orthorhombic Ta₄NiAl₁₁ [#21] | LAK | electronic density of states near the Fermi level (within about 0.4 eV): 0.331 states/eV per atom
CuAu-I-type Ga₂AsSb, +3% biaxial strain in (001), no Poisson relaxation | PET-OMat-S (machine-learned potential) (remark: without LO-TO splitting) | maximum zone-center phonon frequency (no LO-TO splitting): 213 1/cm
tetragonal Au₄MnO₄ [#121], -1.5% axial strain in the [001] direction | PBE | average lateral strain: 0.597 %
L12 MnNi₃ [#221] | LDA | net magnetic moment μ: 1.02 μ_B/atom [observed: saturation moment per atom = 1.02 μB (Cu3Au type (L1_2))]
monoclinic ZrNbMoN₃ [#11], +1% axial strain in the [001] direction | PBEsol | distance from nitrogen to the furthest atom in its first coordination sphere: 2.249 Å | average lateral strain: -0.246 %
trigonal Mg₄GeSnO₈ [#156] | rigid-ion Morse (force field) | frequency of the lowest Γ-point optical mode (negative values denote imaginary frequencies): -98.83 1/cm
rhombohedral silver [#166] | PBE (remark: doubtful: it includes the strain energy of another functional's geometry) | energy relative to the P63/mmc phase: 1.47 meV/atom
2H-chromium diselenide | LDA | average volume per atom: 17.9 Å3/atom
Ga7P6As [R3m] | PBEsol | average volume per atom: 20.5 Å3/atom
thiospinel zinc thiochromite | r2SCAN | average volume per atom: 17.9 Å3/atom [observed: volume = 17.78 Å³/atom (diffraction)]
hexagonal HfZr₃N₄ [#187] | r2SCAN | ρ: 8.844 g cm⁻³ | nearest-neighbor distance averaged over all atoms: 2.280 Å | a-axis lattice constant: 3.173 Å | lattice parameter c: 21.89 Å
tetragonal BaTiO₂S [#123] | GLLB-SC | directional harmonic mean hole mass ⟨1/mh*⟩⁻¹: 0.638 m₀